Calculated properties

| Formula | Space group | System | experimental value | Theory | Remark | Result |
|---|---|---|---|---|---|---|
| TiVSe2Te2 | - | sheet, +2% biaxial strain in its plane | - | GGA-PBEsol | doubtful | work function Φ 4.83 eV |
| Li2PbSi | No. 194 | at 2 GPa | - | PW91 | doubtful | electronic density of states near the Fermi level (within about 0.2 eV) 0.327 states/eV per atom |
| Ga2TeSe | No. 187 | -2% uniaxial strain parallel to [1-100] | - | PBE+D3(BJ) | - | strain energy Es 2.528 meV atom⁻¹; stress along the uniaxial loading direction (positive for tension) -1.501 GPa |
| HfSSe | No. 156 | under biaxial strain of -1% in the (0001) plane | - | GW (G0W0 from PBE) | - | calculated minimum direct band gap 2.258 eV |
| Pb2ZnCl6 | I4/mmm | - | - | PET-OMAD-S (machine-learned potential) | - | atomic volume 23.2 A^3/atom |
| In4N3F3 | No. 5 | - | - | GGA-PBE | - | atomic volume 14.9 A^3/atom |
| Hg4Zn4S3Te5 | No. 156 | +1.2% uniaxial strain parallel to [1-100] | - | GGA-PBEsol | - | atomic volume 27.8 A^3/atom |
| NaCl-type CdTe | - | keeping the HgTe lattice | CdTe (6-coordinate, Fm-3m): bulk modulus = 68.7 GPa (high-pressure phase) | GGA-PBEsol | - | K0 56 GPa |
| Bi2PtSnO6 | R-3 | - | - | LDA | - | electronic density of states near the Fermi level (within about 0.2 eV) 0.279 states/eV per atom |
| wurtzite AlN | P63mc | -1.5% biaxial strain in the (0001) plane | unstrained AlN (P63mc): volume = 10.43 Å³/atom (diffraction) | PET-OMAD-S+D3(BJ) (machine-learned potential) | - | atomic volume 10.1 A^3/atom |
| Ni4AgZn5 | No. 123 | - | - | LDA | - | electronic density of states near the Fermi level (within about 0.2 eV) 0.348 states/eV per atom |
| Sc2PI3 | No. 123 | - | - | MACE-MPA-0 (machine-learned potential) | without LO-TO splitting | highest-frequency Γ mode without LO–TO splitting 233 1/cm |
| BaSrTi2O6 | Imm2 | +2.4% uniaxial strain along [100] | - | rigid-ion Morse (force field) | doubtful | atomic volume 12.6 A^3/atom |
| MgZnO2 | No. 156 | +0.8% uniaxial strain parallel to [0001] | Mg0.5Zn0.5O (alloy): band gap = 4.5 eV (film) | HSE06@PBE | - | calculated energy gap 3.28 eV |
| NiSi | No. 59 | - | NiSi (Pnma): formation enthalpy = -86.3 kJ/mol | MACE-MPA-0 (machine-learned potential) | doubtful: it relaxed to a cell whose proportions differ from the given one's by over 8% | enthalpy of formation -0.46 eV atom⁻¹ |
| Mn3S2Te | No. 156 | - | - | r²SCAN | not the ground state; doubtful: it includes the strain energy of another functional's geometry | enthalpy of formation -0.84 eV atom⁻¹ |